DFT results

orthoferrite YFeO₃; r2SCAN+D4; calculated electronic band gap 1.65 eV [expt.: band gap = 2.58 eV]
Ag2Mo2O7 (space group P-1); DFT-PBE (remark: it relaxed far from the starting structure); calculated electronic band gap 1.44 eV [expt.: band gap = 2.63 eV (diffuse reflectance)]
lead fluorobromide (PbBrF) (space group P4/nmm); HSE06+D3; calculated electronic band gap 3.54 eV
palladium iodate (Pd(IO₃)₂) (space group Pbca); vdW-DF3-opt2; calculated electronic band gap 1.01 eV
yellow-phase cesium tin iodide; HSEsol; calculated electronic band gap 2.57 eV
AsRb₃S₁₁Ta₂ (space group Cc); BEEF-vdW; calculated electronic band gap 1.96 eV [expt.: optical gap = 2.21 eV (powder, electronic absorption spectroscopy)]
Ag₂Cs₂S₄Ti (space group P4₂/mcm); revPBE+D3; calculated electronic band gap 1.56 eV [expt.: band gap = 2.44 eV (optical absorption)]
Ba2YbTaO6 (space group Fm-3m); DFT-PBEsol; calculated electronic band gap 0.00 eV
marcasite-type ruthenium diphosphide (space group Pnnm); r2SCAN-L; calculated electronic band gap 0.54 eV [expt.: band gap = 1.0 eV (powder, 300 K, handbook value)]
GeS₃Sn (space group P2₁/c); r2SCAN, corrected for spin-orbit coupling; calculated electronic band gap 1.96 eV [expt.: band gap = 2.23 eV]
GeIn₂Na₂S₆ (space group Cc), lattice parameters and atomic positions from r2SCAN+rVV10; LC-ωPBE; calculated electronic band gap 8.39 eV [expt.: band gap = 3.17 eV (powder, 298 K, UV-vis diffuse reflectance)]
samarium aluminate perovskite; r2SCANh (remark: 4f levels left out); calculated electronic band gap 6.02 eV
wolframite-type MgWO4 (space group P2/c); HSE06+D3; calculated electronic band gap 4.99 eV [expt.: band gap = 4.06 eV (wolframite, monoclinic)]
CdGe₂Na₂S₆ (space group Cc); DFT-PBE; calculated electronic band gap 2.19 eV
zinc-blende manganese sulfide; r2SCAN+D4; calculated electronic band gap 2.03 eV
zirconium tetrachloride (ZrCl₄) (space group P2/c); r2SCANh; calculated electronic band gap 4.86 eV
half-Heusler CdLiP (space group F4̄3m); optB86b-vdW; calculated electronic band gap 0.61 eV [expt.: band gap = 1.3 eV (half-Heusler)]
α-ThSi2-type lanthanum disilicide; SCAN; calculated electronic band gap 0.00 eV [expt.: band gap = 0 eV (tetragonal, a metal, no gap)]
3R-silver indium oxide, single point on the r2SCAN geometry; an optimally tuned hybrid with spin-orbit coupling; calculated electronic band gap 2.50 eV [expt.: band gap = 1.9 eV (α, delafossite)]
wurtzite-derived zinc silicon nitride; DFT (r2SCAN); calculated electronic band gap 3.89 eV
strontium lithium nitridoaluminate (LiSrAl₃N₄) (space group P1̄), single point on the r2SCAN geometry; mTASK; calculated electronic band gap 4.58 eV [expt.: optical gap = 4.7 eV]
triclinic ruthenium tetraphosphide; PBE0; calculated electronic band gap 2.62 eV [expt.: band gap = 0.64 eV (h, triclinic, powder, 400 to 550 K, thermal gap, twice the resistivity activation energy, resistivity vs temperature)]
yttrium iron garnet (YIG); BLYP; calculated electronic band gap 0.67 eV [expt.: band gap = 3.0 eV]
Ni2Mo3O8 (space group P63mc), on the r2SCAN+U structure; HISS; calculated electronic band gap 3.40 eV [expt.: band gap = 1.7 eV (polar hexagonal A2Mo3O8 (kamiokite type), single crystal, optical transmittance)]
Cu12Sb4S13 (space group I-43m); AM05; calculated electronic band gap 0.00 eV
Tl6SeI4 (space group P4/mnc), on the r2SCAN+rVV10 structure; hybrid DFT (HSE06); calculated electronic band gap 1.91 eV [expt.: band gap = 1.86 eV]
Cu₂S₄SnTl₂ (space group Ibam), single point on the r2SCAN geometry; PBEsol with ACBN0's U's; calculated electronic band gap 0.62 eV [expt.: band gap = 1.4 eV (powder)]
zinc-blende ZnS (space group F-43m); vdW-DF-cx; calculated electronic band gap 2.11 eV [expt.: band gap = 3.54 eV (zincblende, 300 K, direct)]
NaH3Se2O6 (space group P21/c), on the r2SCAN structure; hybrid DFT (HSE06); calculated electronic band gap 5.81 eV [expt.: optical gap = 4.9 eV (single crystal, 298 K, approximate value, optical absorption edge)]
rock-salt sodium iodide, lattice parameters and atomic positions from r2SCAN+rVV10; G0W0@r2SCAN; calculated electronic band gap 6.23 eV [expt.: band gap = 5.9 eV (300 K, Tl-activated scintillator)]
hexagonal lanthanum bromide (space group P6₃/m); revTPSS; calculated electronic band gap 3.34 eV [expt.: band gap = 5.9 eV]
zinc-blende gallium antimonide (space group F4̄3m); PBE0; calculated electronic band gap 1.34 eV [expt.: band gap = 0.67 eV]